Computed values

Formula, Symmetry, Theory, C33 [GPa], C44 [GPa], C66 [GPa], experimental value
Cs2W3O9(TeO3), P63, BEEF-vdW, 35.9, 16.8, 34.8, -
rock-salt EuTe, -, HSE06, 85.0, 16.2, 16.2, C44 = 16.3 GPa (77.6 K)
L12 ZrRh3, Pm-3m, vdW-DF3-opt2, 339, 152, 152, -
Ni2Si, Pnma, r2SCAN+D4, 374, 66.5, 82.3, -
WB4 (tungsten boride), P63/mmc, rVV10, 958, 142, 220, -
rock-salt NaCl, Fm-3m, SCAN, 67.7, 14.6, 14.6, "C44 = 12.7 GPa (NaCl structure, 298 K, adiabatic), C66 = 12.8 GPa (single crystal)"
cubic perovskite KMnF3, -, r2SCAN0, 138, 26.6, 26.6, "C44 = 27.27 GPa (perovskite, 293 K, sound velocity)"
cubic BaTiO3, -, optB86b-vdW, 308, 126, 126, C44 = 119 GPa (cubic)
siderite (FeCO3), R-3c, r2SCAN0, 152, 41.9, 56.5, "C33 = 125 GPa (by Brillouin spectroscopy), C44 = 41 GPa (by Brillouin spectroscopy), C66 = 59 GPa (give or take 3, by Brillouin spectroscopy)"
Rh, Fm-3m, r2SCAN+D4, 461, 203, 203, C44 = 184 GPa (single crystal)
Ca4GdO(BO3)3, Cm, PBE, 153, 29.9, 49.1, -
Cu3SbSe4, I-42m, PBE+D3, 82.1, 28.7, 26.0, -
PrRu4P12, Im-3, MS2, 314, 111, 111, -
cubic RbBH4, F-43m, HSEsol, 33.2, 5.9, 5.9, -
Ca2Fe2O5, Pnma, vdW-DF2, 180, 56.7, 54.0, -
MnSiO3 clinopyroxene, -, r2SCAN+rVV10, 129, 55.5, 54.6, -